AlB2-type ZrB2 in P6/mmm, -2% uniaxial strain along [0001] by MS-PBEl → calculated band gap 0.00 eV
Y6ScInN8 in P2/m by r²SCAN+rVV10 → calculated band gap 0.87 eV
Cs2HgSe2 in C2/m by GGA-PBEsol → calculated band gap 1.58 eV; vs experimental value: Cs2HgSe2 (Pbam): optical gap 2.9 eV (powder, diffuse reflectance onset)
YCu2AlGe in I4mm, external pressure of 5 GPa by GGA-PBEsol → calculated band gap 0.00 eV
PbAg2C2O6 in P-3 by HSE → calculated band gap 4.34 eV
chromium gallium carbide MAX phase, ε_biax = -3% in the (0001) plane by optPBE-vdW → calculated band gap 0.00 eV; vs experimental value: unstrained Cr2GaC (Cr2AlC type, P63/mmc): band gap 0 eV (a metal, no gap)
Fe2Ru5Si in Pbam by PBEsol+DMFT (remark: not the ground state) → calculated band gap 0.00 eV
ordered NbS1.5Te0.5, 2D form, uniaxial strain εxx = -0.8%, x ∥ shortest lattice vector by GGA-PBEsol → calculated band gap 0.00 eV
MgPb3S4 in C2/m, ε_biax = +2% in the (001) plane by TPSSh → calculated band gap 1.41 eV
In4AsSb3 in Amm2 by TM → calculated band gap 0.00 eV
La2Ni3ZnSb4 in P-4m2, ε_[110] = -1%, uniaxial by r²SCAN → calculated band gap 0.00 eV
Zr2FeAu in Pmc21 by HSE → calculated band gap 0.00 eV
SrPbH2O2ClBr in P3m1, ε_[11-20] = -0.8%, uniaxial by HSE → calculated band gap 4.09 eV
CdPb2ZnO4 in Imm2, at 2.5 GPa by HSE → calculated band gap 2.42 eV
Si2SO3 in P1, ordered, space group P1, 42% unlike pairs by evGW@r²SCAN → calculated band gap 7.87 eV
RhGa2 in P4/mmm by GGA-PBEsol → calculated band gap 0.00 eV
Mg2ZnHgTe4 in Aem2 by revM11 → calculated band gap 6.17 eV
La2Rh3Cd in R-3m, with the lattice vectors of La2Rh3Zn by HSE → calculated band gap 0.00 eV
Pb3Sb2O8 in C2/m, ε_biax = -1.5% in the (001) plane by HSE → calculated band gap 3.07 eV
Ni3Ir2PtCu9 in Cm by HISS → calculated band gap 0.00 eV
TaTi in P4/nmm by PBEsol+DMFT → calculated band gap 0.00 eV
ordered InP0.375Sb0.625 in Cm, ordered, space group Cm, 46% unlike pairs by r²SCAN → calculated band gap 0.00 eV
CaS2C2O6F6 in R-3 by evGW@r²SCAN → calculated band gap 11.26 eV
HfTiTa2Se2Te6 in P1 by HISS → calculated band gap 0.00 eV